{"formula": "Mn2ZnC", "sg": "R-3m", "xc": "PBEsol", "mean density of states in a window of roughly ±0.2 eV centred on EF [states/eV per atom]": 0.613, "average Fermi velocity [10⁵ m/s]": 2.363, "near-EF spin polarization [%]": 8.98, "highest spin magnetic moment among all atomic sites [Bohr magnetons]": 1.943}
{"formula": "tetragonal TiPdHg2", "sg": "P4/mmm", "xc": "MS-PBEl", "remark": "not the ground state; doubtful", "average Fermi velocity [10⁵ m/s]": 4.007}
{"formula": "hexagonal Mn3Sn", "sg": "P63/mmc", "case": "at 4 GPa", "xc": "PBEsol+DMFT", "largest local d moment surviving at long times in the paramagnet [Bohr magnetons]": 1.923, "maximum equal-time d-shell moment [Bohr magnetons]": 2.626}
{"formula": "Zr2MnFeIr2Al2", "sg": "P-4m2", "xc": "PBEsol", "D_calc [g/cm³]": 10.37, "mean NN distance [angstrom]": 2.667, "cell parameter a [angstrom]": 4.363, "unit-cell edge length c [angstrom]": 6.156, "average Zr-site bond length (8 nearest neighbors) [angstrom]": 2.670}
{"formula": "monoclinic In4P2BiSb", "sg": "Pm", "case": "Pm order with 50% unlike pairs", "xc": "HSE06", "remark": "doubtful: it includes the strain energy of another functional's geometry", "relative energy E_rel (reference: Pmm2 ordering) [meV/atom]": 1.515}
{"formula": "orthorhombic Y5ScGa2O2", "sg": "Amm2", "case": "+3% shear strain between [010] and [100]", "xc": "r2SCAN", "mean NN distance [angstrom]": 2.487, "min. Y–1NN distance [angstrom]": 2.417, "distance from yttrium to the furthest atom in its first coordination sphere [angstrom]": 2.487}
{"formula": "AgZn2GaO4", "sg": "Aem2", "xc": "r2SCAN", "CBM effective mass [mₑ]": 0.20}
{"formula": "rhombohedral As2S2Se", "sg": "R-3m", "xc": "r2SCAN+D3(BJ)", "volume per atom [Å³ per atom]": 21.1}
{"formula": "zinc blende strontium oxide", "sg": "F-43m", "xc": "PBEsol", "remark": "doubtful", "VRH Poisson's ratio": 0.399, "aggregate compressional wave velocity VP [km/s]": 4.604, "observed": "SrO (Fm-3m): Poisson's ratio 0.235 (isotropic average of measured elastic constants), longitudinal speed of sound 5.761 km/s (240 K, Hill average of single-crystal elastic constants)"}
{"formula": "orthorhombic ZnAsP", "sg": "I212121", "xc": "PBEsol", "hole effective mass (harmonic mean over directions) [mₑ]": 0.212}
{"formula": "hexagonal LuHI2", "sg": "P63/mmc", "case": "+0.8% uniaxial strain along [11-20]", "xc": "r2SCAN+D3(BJ)", "elastic strain energy [meV/atom]": 0.346, "uniaxial stress σ (positive in tension) [GPa]": 0.649}
{"formula": "1T-HfTe2", "sg": "P-3m1", "case": "+1.5% shear strain between [1-100] and [11-20]", "xc": "HSE06+D3(BJ)", "remark": "doubtful: the k-mesh, or the interpolation on it, may be too coarse", "mean density of states in a window of roughly ±0.2 eV centred on EF [states/eV per atom]": 0.091}
{"formula": "cubic Cs2MnFeC6N6", "sg": "Fm-3m", "xc": "SevenNet-0 (machine-learned potential)", "volume per atom [Å³ per atom]": 16.0}
{"formula": "tetragonal NbIrGa5", "sg": "P4/mmm", "case": "on the lattice of ZrIrGa5", "xc": "r2SCAN", "mean NN distance [angstrom]": 2.632, "average Nb-site bond length (14 nearest neighbors) [angstrom]": 2.963}
{"formula": "orthorhombic RuRh4Ni", "sg": "Amm2", "xc": "PBEsol", "volume per atom [Å³ per atom]": 13.0}
{"formula": "RhCo2", "sg": "Fd-3m", "xc": "MACE-MPA-0 (machine-learned potential)", "Voigt–Reuss–Hill shear modulus [GPa]": 92.60, "E_Hill [GPa]": 245.0, "elastic constant C11 [GPa]": 332.2, "elastic constant C12 [GPa]": 180.1, "elastic constant C44 [GPa]": 105.6, "VRH Poisson's ratio": 0.323}
{"formula": "cubic ZrCo5", "sg": "F-43m", "xc": "r2SCAN", "elastic constant C44 [GPa]": 92.55, "highest spin magnetic moment among all atomic sites [Bohr magnetons]": 1.885, "VRH Poisson's ratio": 0.345, "aggregate compressional wave velocity VP [km/s]": 5.540, "vt (polycrystal) [km/s]": 2.696, "Debye temperature ΘD from the average sound velocity [K]": 387.2}
{"formula": "tetragonal PdCuGa2", "sg": "P4/mmm", "xc": "mBEEF", "volume per atom [Å³ per atom]": 13.8}
{"formula": "Hf2S3Te", "sg": "P3m1", "xc": "HSE06", "remark": "doubtful: it includes the strain energy of another functional's geometry", "E_f [eV/atom]": -1.53}
{"formula": "monoclinic In2AlN2As", "sg": "Cm", "xc": "HSE06", "computed bandgap [eV]": 0.00}
{"formula": "cubic Li4HF3", "sg": "Pm-3m", "case": "-1.5% uniaxial strain along [111]", "xc": "rSCAN", "computed bandgap [eV]": 7.81}
{"formula": "Ba3In2Bi4", "sg": "C2/m", "case": "+1.5% uniaxial strain along [001], other dimensions held", "xc": "PBEsol", "computed bandgap [eV]": 0.00}
{"formula": "triclinic InGa3Al2As2Sb4", "sg": "P1", "case": "P1 order with 43% unlike pairs", "xc": "PBEsol", "E − E(P1 order, 50% unlike pairs) [meV/atom]": 6.311}
{"formula": "monoclinic Y6C2N", "sg": "C2/m", "case": "+3% biaxial strain in the (010) plane", "xc": "PBEsol", "mean density of states in a window of roughly ±0.2 eV centred on EF [states/eV per atom]": 0.921, "elastic strain energy [meV/atom]": 16.50, "average in-plane stress (σxx + σyy)/2 (tensile > 0) [GPa]": 3.928}
{"formula": "tetragonal Mn2FeNi3", "sg": "P4/mmm", "xc": "PBEsol", "lowest optical phonon frequency at Γ (imaginary shown as negative) [cm^-1]": 119.1}
{"formula": "NbPtCu4", "sg": "F-43m", "xc": "HSE06", "mean density of states in a window of roughly ±0.2 eV centred on EF [states/eV per atom]": 0.391}
{"formula": "tetragonal PdIn2F5", "sg": "P4/mmm", "xc": "PBEsol", "E_f [eV/atom]": -1.42}
{"formula": "rhombohedral Mg4RhPd2Ag", "sg": "R-3m", "case": "+3% biaxial strain in the (11-20) plane, other dimensions held", "xc": "r2SCAN", "mean density of states in a window of roughly ±0.2 eV centred on EF [states/eV per atom]": 0.411, "elastic strain energy [meV/atom]": 18.44, "average in-plane stress (σxx + σyy)/2 (tensile > 0) [GPa]": 5.815}
{"formula": "Ba2TiSnO6", "sg": "P4/mmm", "case": "P4/mmm order with 67% unlike pairs", "xc": "PBEsol", "relative energy E_rel (reference: Fm-3m ordering) [meV/atom]": 7.597}
{"formula": "tetragonal InGaAlN3", "sg": "I4mm", "xc": "PET-MAD-S 1.6 (machine-learned potential)", "E_f [eV/atom]": -0.42}
{"formula": "Ir2Cu", "sg": "P2/m", "xc": "PBEsol", "volume per atom [Å³ per atom]": 13.4}
{"formula": "tetragonal PbCd4Se5", "sg": "I4/mmm", "xc": "PET-MAD-S 1.6 (machine-learned potential)", "remark": "without LO-TO splitting", "ω_max(Γ) [cm^-1]": 173}